Simulation summary

EAM (force field) gives Ti4Co5Ni in P4/mmm, No. 123 (+0.8% uniaxial strain along [100]) an atomic volume of 13.5 A^3/atom.
PET-OMat-S (machine-learned potential) gives Ba4BiSb in I4mm, No. 107 an atomic volume of 45.4 A^3/atom.
When PbF4 (I4/mmm) is measured, the volume is 14.48 Å³/atom (diffraction). r2SCAN+D3(BJ) predicts that PbF4 in I4/mmm, No. 139 has an atomic volume of 13.9 A^3/atom.
MACE-MPA-0 (machine-learned potential) gives Ba8Bi4OH2 in I4/mmm, No. 139 an atomic volume of 36.5 A^3/atom.
DFT (r2SCAN) gives NbSi6C7 in R3m, No. 160 (+1% biaxial strain in the (0001) plane) an atomic volume of 11.1 A^3/atom.
PET-OMat-S (machine-learned potential) gives W2As3 in C2/m, No. 12 an atomic volume of 17.8 A^3/atom.
GFN1-xTB (tight binding) gives Co3Ni2Si10 in C2/m, No. 12 an atomic volume of 14.1 A^3/atom.
PBE+D3(BJ) gives SnMgO2 in P4mm, No. 99 an atomic volume of 17.1 A^3/atom.